- MoSeTe, 2D form, uniaxial strain of +1.5% parallel to the shortest primitive vector: GGA-PBE theoretical band-gap energy 1.2 eV
- Si2CGe (space group #156): GGA-PBEsol length of lattice vector a 3.379 Å, c-axis lattice parameter 18.05 Å, density 3.932 g cm⁻³, average nearest-neighbor distance ⟨d_NN⟩ 2.052 Å, d_min(C–first shell) 1.893 Å, maximum first-shell bond length around carbon 2.025 Å
- CdZn2O3 (space group #44): r²SCAN theoretical band-gap energy 0.6 eV
- GeSc2Se2Te2 (space group I-4m2), -3.6% biaxial strain in the (001) plane: GGA-PBE V/N 25 Å³ per atom
- Ni2NBr (space group #156), at p = 5 GPa: GGA-PBEsol theoretical band-gap energy 0.0 eV
- LiGaS2 (space group #160): GGA-PBE lowest Γ-point phonon frequency excluding acoustic modes (imaginary reported as negative) 72.95 cm-1
- CuInO2 (space group #33): HSE theoretical band-gap energy 1.6 eV
- Sr2RhO4 (space group #139), at p = 6 GPa: GGA-PBE volume change -4.253 %
- TaNbP2 (space group C2): LAK (remark: doubtful: it includes the strain energy of another functional's geometry) enthalpy of formation -1.0 eV/atom
- La2Co3AuSi4 (space group P-4m2): SevenNet-0 (machine-learned potential) G_VRH 38.51 GPa, Hill-averaged Young's modulus 104.3 GPa, stiffness matrix element C11 175.7 GPa, stiffness matrix element C12 83.81 GPa, stiffness matrix element C13 101.6 GPa, stiffness matrix element C33 149.3 GPa
- CuAgNiGa (space group F-43m): SevenNet-l3i5 (machine-learned potential) stiffness matrix element C11 132.1 GPa, stiffness matrix element C12 133.0 GPa, stiffness matrix element C44 51.35 GPa
- HfNbSiGe (space group #25): PET-OMAD-S (machine-learned potential) V/N 17 Å³ per atom
- ZrTaW2Si8 (space group #21), -1% uniaxial strain parallel to [100]: r²SCAN N(E) within ~0.4 eV of E_F 0.322 states/eV per atom
- Cd4SeSTe2 (space group #6): r²SCAN V/N 31 Å³ per atom
- rock-salt YSb (space group #225): GGA-PBE density 5.888 g cm⁻³, average nearest-neighbor distance ⟨d_NN⟩ 3.097 Å, length of lattice vector a 6.194 Å, mean distance between the antimony site and the 6 closest atoms 3.097 Å; vs lab value: density = 5.97 g/cm³ (298 K), a = 6.163 Å (rock salt, powder XRD refinement)
- Mo3Fe3Sn2 (space group #38), +1.2% uniaxial strain parallel to [001]: GGA-PBEsol maximum first-shell bond length around tin 2.968 Å, mean transverse strain ε_trans -0.373 %
- GaYBi2 (space group #156): MACE-MPA-0 (machine-learned potential) enthalpy of formation -0.1 eV/atom
- BiInGa2O6 (space group #164): MACE-MPA-0 (machine-learned potential) (remark: without LO-TO splitting) highest optical phonon frequency at Γ 606 cm-1
- Sn3Ge7 (space group R3m): r²SCAN+rVV10 (remark: doubtful: it includes the strain energy of another functional's geometry) enthalpy of formation 0.1 eV/atom
- TaVO5 (space group #107): GGA-PBE length of lattice vector a 5.122 Å, c-axis lattice parameter 9.191 Å, density 4.295 g cm⁻³, average nearest-neighbor distance ⟨d_NN⟩ 1.809 Å, d_min(Ta–first shell) 1.883 Å, maximum first-shell bond length around tantalum 1.932 Å
- MgCu4Sn (space group F-43m), at 8 GPa: GGA-PBE V/N 14 Å³ per atom
- Ca3SeTe2 (space group #187): GW (G₀W₀@PBE) theoretical minimum vertical band gap 3.824 eV
- In4GaAlAs6 (space group #8), at p = 3 GPa: MACE-MPA-0 (machine-learned potential) V/N 26 Å³ per atom
- TaNb2WO8 (space group #35): SevenNet-l3i5 (machine-learned potential) (remark: doubtful: it relaxed to a cell whose proportions differ from the given one's by over 8%) V/N 12 Å³ per atom
- HfZrSi2O8 (space group #47): r²SCAN+rVV10 V/N 10 Å³ per atom
- full-Heusler NbFe2Al (space group #225), -0.75% equibiaxial strain in (001): GGA-PBE density 7.537 g cm⁻³, average nearest-neighbor distance ⟨d_NN⟩ 2.549 Å, d_min(Al–first shell) 2.549 Å, maximum first-shell bond length around aluminum 2.549 Å, perpendicular strain ε_⊥ along the (001) normal 0.504 %
- Cs3Cl2Br (space group #71), -2.4% uniaxial strain parallel to [100]: GGA-PBEsol E_strained − E_unstrained 0.990 meV per atom, uniaxial normal stress (compression negative) -0.280 GPa
- TiMoTe4 (space group #187), +1.5% equibiaxial strain in (0001): rev-vdW-DF2 N(E) within ~0.2 eV of E_F 0.304 states/eV per atom, E_strained − E_unstrained 4.199 meV per atom, mean in-plane stress (negative in compression) 1.731 GPa
- beta-Si3N4, +0.8% uniaxial strain parallel to [0001]: GGA-PBE length of lattice vector a 7.650 Å, c-axis lattice parameter 2.949 Å, density 3.118 g cm⁻³, average nearest-neighbor distance ⟨d_NN⟩ 1.744 Å, d_min(N–first shell) 1.742 Å, maximum first-shell bond length around nitrogen 1.754 Å; vs lab value: unstrained Si3N4 (P63/m): density = 3.2 g/cm³ (ceramic, hot-pressed, >95% Si3N4); unstrained Si3N4 (β, P63/m): a = 7.607, c = 2.911 Å
- ZnSiO3 (space group #44): r²SCAN length of lattice vector a 2.743 Å, cell length b 10.85 Å, c-axis lattice parameter 5.851 Å, density 5.399 g cm⁻³, average nearest-neighbor distance ⟨d_NN⟩ 1.827 Å; vs lab value: ZnSiO3 (amorphous): density = 3.86 g/cm³ (glass)
- Heusler LiIrGa2: GGA-PBEsol V/N 14 Å³ per atom; vs lab value: volume = 13.53 Å³/atom (diffraction)
- W2Mo2Se5Te3 (space group P3m1), -2% uniaxial strain along [11-20]: rev-vdW-DF2 E_strained − E_unstrained 4.644 meV per atom, uniaxial normal stress (compression negative) -3.357 GPa